With DFT-PBEsol, we obtain for Ca<sub>2</sub>SnSb<sub>2</sub> (calcium tin antimonide) (Immm) an elastic Debye temperature θ<sub>D</sub> of 240.8 K.
Calculations on TaMoS3Te (P3m1) with DFT (LDA) yield a net spin moment of 0.00 μB/atom.
Calculations on Al<sub>4</sub>N<sub>3</sub>P (Pm) (-1.5% isotropic strain within the (001) plane) with HISS yield a theoretical VBM–CBM gap of 2.01 eV.
With DFT-PBEsol, we obtain for PtCu2Ga (P4/mmm) an average DOS within approximately ±0.2 eV of the Fermi level of 0.421 states/eV per atom, a ⟨v<sub>F</sub>⟩ of 6.316 10⁵ m/s, a Hill-averaged shear modulus G<sub>H</sub> of 57.71 GPa, an isotropic Young's modulus in the Voigt–Reuss–Hill (VRH) scheme of 156.8 GPa, a c<sub>11</sub> of 240.9 GPa and a c<sub>12</sub> of 174.0 GPa.
With DFT-HSE06, we obtain for Sr<sub>2</sub>TaNO<sub>3</sub> (Cmcm) a theoretical VBM–CBM gap of 2.01 eV.
Calculations on InPS<sub>2</sub>Se<sub>2</sub> (C2) with r²SCAN+D3(BJ) yield a cell volume per atom of 26.0 Å^3/atom.
With DFT-HSE06, we obtain for FeSi-type chromium monosilicide a cell volume per atom of 11.7 Å^3/atom. In the lab, it shows a volume of 12.33 Å³/atom (diffraction).
With DFT-HSE06, we obtain for ordered SrTe<sub>0.2</sub>Se<sub>0.8</sub> (I4/mmm) (at 1 gigapascals) a lowest zone-centre optic mode frequency (negative when imaginary) of 38.49 cm-1.
With r²SCAN+D3(BJ), we obtain for H<sub>3</sub>SBr (R3m) (uniaxial strain ε = -3% along [1-100]) (remark: doubtful: it relaxed to a cell whose proportions differ from the given one's by over 8%) an elastic strain energy of 1.001 meV per atom and a σ (uniaxial, tension positive) of -0.683 GPa.
With LC-ωPBE, we obtain for SrTiO3 (P21/m) a theoretical VBM–CBM gap of 11.17 eV. Experiment gives SrTiO3 (perovskite, Pm-3m) a band gap of 3.26 eV.
Calculations on Rb<sub>2</sub>PdF<sub>2</sub>Br<sub>2</sub> (Pmm2) with DFT-HSE06 yield a theoretical VBM–CBM gap of 2.60 eV.
With DFT-PBEsol, we obtain for the La-Pt-Al compound LaPt<sub>2</sub>Al<sub>3</sub> (P6/mmm) an average DOS within approximately ±0.2 eV of the Fermi level of 0.555 states/eV per atom, a Hill-averaged shear modulus G<sub>H</sub> of 58.81 GPa, an isotropic Young's modulus in the Voigt–Reuss–Hill (VRH) scheme of 153.4 GPa, a c<sub>11</sub> of 191.7 GPa, a c<sub>12</sub> of 78.83 GPa and a c<sub>13</sub> of 100.4 GPa.